{"compound": "MnAl₅", "space_group": "P6̄2m, no. 189", "system": "+0.5% (0001) biaxial strain", "method": "SCAN", "energy difference ΔE with respect to the unstrained lattice [meV per atom]": 0.693, "direction-averaged in-plane stress σ_ip (positive for tension) [GPa]": 1.477}
{"compound": "3R-LaCuO₂", "lab value": "volume 18.10 Å³/atom (diffraction)", "method": "GGA-PBEsol", "volume [Å³ per atom]": 17.7}
{"compound": "CdZn₃S₃Se", "space_group": "P3m1, no. 156", "method": "Stillinger-Weber (force field)", "incompressibility [GPa]": 79}
{"compound": "HfTaNiSi3", "space_group": "Amm2", "method": "HSE06 hybrid DFT", "minimum optical phonon frequency ω_min at the Γ point (imaginary modes negative) [cm⁻¹]": 119.3}